[r²SCAN] HgS (I4/mmm, tetragonal): near-Fermi-level density of states (DOS, window half-width ≈ 0.4 eV) = 0.321 states/eV per atom
[GGA-PBE] Hg₄Te₃S (Cmmm, orthorhombic), fixed Pb₄Te₃S cell: near-Fermi-level density of states (DOS, window half-width ≈ 0.4 eV) = 0.889 states/eV per atom
[r²SCAN] Ni8Ge3Si (Pmm2), +1.5% uniaxial strain along [010]: near-Fermi-level density of states (DOS, window half-width ≈ 0.4 eV) = 0.533 states/eV per atom, strain energy per atom = 1.972 meV/atom, uniaxial stress (tension positive) = 3.690 GPa
[GGA-PBEsol] CoNi3Si2 (Pmc21), +1.5% shear strain between [100] and [010]: near-Fermi-level density of states (DOS, window half-width ≈ 0.4 eV) = 0.528 states/eV per atom, strain energy per atom = 0.681 meV/atom, σ_shear = 1.369 GPa
[r²SCAN] CdI2-type FeI₂, +3% biaxial strain parallel to (0001): near-Fermi-level density of states (DOS, window half-width ≈ 0.4 eV) = 0.779 states/eV per atom, maximum local spin moment = 3.604 μB [expt.: unstrained FeI2 (P-3m1): ordered moment = 3.7 μB (for Fe)]
[GGA-PBEsol] Au2Ag3In5Sn2 (Cm): near-Fermi-level density of states (DOS, window half-width ≈ 0.4 eV) = 0.364 states/eV per atom
[GGA-PBE] TiS (R3̄m, rhombohedral), fixed MnS cell: near-Fermi-level density of states (DOS, window half-width ≈ 0.4 eV) = 1.089 states/eV per atom
[revPBE] TaNbVN₃ (P3m1, trigonal): near-Fermi-level density of states (DOS, window half-width ≈ 0.4 eV) = 0.141 states/eV per atom
[r²SCAN] Cu12AlZnBi2 (P-6m2): near-Fermi-level density of states (DOS, window half-width ≈ 0.4 eV) = 0.300 states/eV per atom
[GGA-PBE] Zr₃NbTi₄Si₈ (Pmm2, orthorhombic): near-Fermi-level density of states (DOS, window half-width ≈ 0.4 eV) = 0.580 states/eV per atom
[AM05] ThCoAl₄ (Cmcm, orthorhombic): near-Fermi-level density of states (DOS, window half-width ≈ 0.4 eV) = 0.416 states/eV per atom
[LDA] HfTi₂V₃N₆ (C2/m, monoclinic), +2% strain along the [001] axis, no transverse cell relaxation: near-Fermi-level density of states (DOS, window half-width ≈ 0.4 eV) = 0.580 states/eV per atom